First-principles data

| Formula | Symmetry | System | measured | Functional | Atomic volume [Å³ per atom] |
|---|---|---|---|---|---|
| Ag2MgSiTe4 | I-42m | - | - | r2SCAN+rVV10 | 30.8 |
| monoclinic GdV3O9 | C2/c | - | - | r2SCAN+rVV10 | 18.2 |
| orthorhombic La3Pd4Si4 | Immm | - | - | DFT (r2SCAN) | 20.5 |
| cubic Ta4Mo3Ir | Im-3m | - | - | DFT (r2SCAN) | 16.4 |
| monoclinic Zr8ON2 | C2/m | - | - | DFT (r2SCAN) | 17.5 |
| tetragonal ZrTaAs | I4/mmm | - | - | DFT (r2SCAN) | 18.4 |
| NiSi64 | P-43m | no spin | - | r2SCAN+rVV10 | 19.8 |
| monoclinic IrCuZn | C2/m | - | - | DFT (r2SCAN) | 13.1 |
| monoclinic La4Sn5Si2 | P2/m | - | - | DFT (r2SCAN) | 28.1 |
| monoclinic CuO | C2/c | - | volume 10.13 Å³/atom (diffraction) | r2SCAN+U | 10.6 |
| orthorhombic Rb2CO3 | Pnma | - | volume 19.13 Å³/atom (diffraction) | DFT (r2SCAN) | 17.8 |
| monoclinic MgCdBr4 | C2/m | - | - | hybrid DFT (HSE06) | 32.8 |
| tetragonal BaAu12 | I4/mmm | - | - | DFT (r2SCAN) | 19.8 |
| FeGeSbO6 | P-31c | - | - | hybrid DFT (HSE06) | 10.4 |
| monoclinic PbHo5Te5 | C2/m | - | - | r2SCANh | 31.4 |
| Sc4ZnGa12 | Im-3m | - | - | DFT (r2SCAN) | 17.3 |